DFT results

CaFe₂HfO₆ (space group R3) / DFT (PBEsol) (remark: not the ground state; doubtful) / bulk modulus 165 GPa
Cu₂SnTe₃ (space group Imm2) / HSE12s / cell volume per atom 29.2 Å^3/atom
ZrHf2Se4Te2 (space group P3m1) / TM (remark: doubtful: it includes the strain energy of another functional's geometry) / heat of formation -1.22 eV atom⁻¹
Pt₃O₈ (space group R3̄) / DFT (PBEsol) / single-crystal elastic constant C33 292.0 GPa / single-crystal elastic constant C44 103.8 GPa / Voigt-Reuss-Hill Poisson ratio ν_VRH 0.229 / polycrystalline longitudinal elastic wave velocity vl 5.075 km/s / S-wave velocity of the polycrystalline material 3.010 km/s / θD from elastic constants 452.8 K
BaTiPb₂O₆ (space group P4mm) / SevenNet-l3i5 (machine-learned potential) (remark: without LO-TO splitting) / highest-frequency Γ mode without LO–TO splitting 798 1/cm
ZrSi2 (space group P21/m) / HISS+SOC / cell volume per atom 16.4 Å^3/atom [observed: ZrSi2 (Cmcm): volume = 16.79 Å³/atom (diffraction)]
CaLu₂O₄ (space group Cmcm) / DFT (PBEsol) / average electron effective mass 0.71 m_e
Fe₃Al₂Pb (space group P3̄m1) / PET-OMat-S (machine-learned potential) (remark: without LO-TO splitting) / highest-frequency Γ mode without LO–TO splitting 296 1/cm
GaAl5Sb6 (space group C222) / DFT (PBEsol) / cell volume per atom 29.1 Å^3/atom
Sn₂PbSi (space group P6̄m2), uniaxial strain ∥ [0001]: -3%, transverse dimensions constant / DFT (PBEsol) / lowest zone-centre optic mode frequency (negative when imaginary) 12.87 1/cm
Pb₂Si (space group I4̄m2) / HSE06 hybrid DFT / cell volume per atom 33.5 Å^3/atom
ordered Hf₀.₇₅Ti₀.₂₅C (space group Pm3̄m) / HSE06 hybrid DFT / cell volume per atom 11.9 Å^3/atom
CaAl2Ga2O7 (space group P-1) / DFT (PBEsol) / cell volume per atom 13.0 Å^3/atom
Li₃NbO₄ (lithium orthoniobate) (space group I4/mmm), external pressure of 1.5 GPa / HSE06 hybrid DFT / theoretical Eg (direct) 2.692 eV
Cu₂ZnGeS₂Se₂ (space group Fmm2) / HSE06 hybrid DFT / cell volume per atom 20.4 Å^3/atom
RhPt₂NiAl₄ (space group Cmmm) / PET-OMat-S (machine-learned potential) / cell volume per atom 13.7 Å^3/atom